We ran r2SCAN on W2Mo2Co (P1, no. 1) and found that its volume is 15.1 Å³ per atom. When Sr2Cu3S2O3 (Imm2, no. 44) is calculated with r2SCAN, the volume is 15.6 Å³ per atom. We ran PET-OMat-S (machine-learned potential) on Zr5FePt2 (Pbam, no. 55) and found that its volume is 19.8 Å³ per atom. We ran r2SCAN on MoCoSi (Pnma, no. 62) and found that its volume is 12.4 Å³ per atom. We ran MACE-MPA-0 (machine-learned potential) on CaMnSb2 (P4/nmm, no. 129) (remark: not the ground state) and found that its volume is 25.4 Å³ per atom. When MgPdAu6 (Fmmm, no. 69) is calculated with PET-OMat-S (machine-learned potential), the volume is 17.5 Å³ per atom. We ran HSE06 on Sr4Zn4Bi3AsF4 (I4mm, no. 107) and found that its volume is 22.2 Å³ per atom. We ran r2SCAN on BaRa2Al3Si3H3 (R3, no. 146) and found that its volume is 22.1 Å³ per atom. We ran PET-OMAD-S (machine-learned potential) on ScAu5 (P-62m) and found that its volume is 17.3 Å³ per atom. When BaMgCdPAs (Cmc2_1, no. 36) is calculated with MS0, the volume is 25.3 Å³ per atom. We ran r2SCAN on cubic WO3 and found that its volume is 13.8 Å³ per atom. Measurements on WO3 (P21/c) find a volume of 13.22 Å³/atom (diffraction). We ran PBEsol on LiPoO2Br (P2_1/m, no. 11) and found that its volume is 18.5 Å³ per atom. We ran rVV10 on InSbTe3 (Cm, no. 8) and found that its volume is 33.7 Å³ per atom. When Mg3La3IrPd2 (P-62m, no. 189) is calculated with PBEsol, the volume is 22.8 Å³ per atom. When Ta3Si2 (P4/mbm) is calculated with r2SCAN, the volume is 15.7 Å³ per atom. We ran r2SCAN on MgPb7S8 (C2/m) and found that its volume is 25.6 Å³ per atom.